Calculated properties

With r2SCAN, we obtain for strontium aluminum phosphide (SrAl2P2) (No. 194) a volume of 22.8 Å³/atom. Calculations on platinum palladium telluride (PtPdTe4) (No. 164) with r2SCAN yield a lattice constant a of 4.059 Å, a lattice constant c of 10.71 Å, a density of 8.823 g/cm³ and a mean distance to the nearest neighbour of 2.712 Å. Calculations on NbTa2Mo intermetallic (No. 225) with PBEsol+DMFT yield a largest lasting moment of a d shell in the paramagnet of 0.151 μB, a largest instantaneous moment of a d shell of 1.748 μB and a mass enhancement of the quasiparticles of 1.068. With MS2, we obtain for HfTiPdCu intermetallic (No. 99) (remark: doubtful: it includes the strain energy of another functional's geometry) a formation energy of -0.38 eV/atom. Calculations on lithium oxide (LiO) (No. 136) (pressure: 6 GPa) with HSE06 yield a calculated smallest direct gap of 5.841 eV. When LiO (P63/mmc) at ambient pressure is measured, the optical gap is 3.0 eV (powder, 295 K, UV/Vis diffuse reflectance). Calculations on chalcopyrite CdSnP2 (No. 122) (sheared by +1.5% between the [110] and [001] axes) with HISS yield a calculated smallest direct gap of 1.644 eV, an energy relative to the unstrained cell of 0.859 meV/atom and a shear stress of 0.733 GPa. Experimentally, unstrained CdSnP2 (chalcopyrite, I-42d) has a band gap of 1.17 eV. With PBEsol, we obtain for RuGa2 (P4/mmm) a volume of 16.6 Å³/atom. Calculations on BaPt2B2C (No. 139) with r2SCAN yield a resistivity times mean free path, ρλ (along c) of 27.38 10⁻¹⁶ Ω m².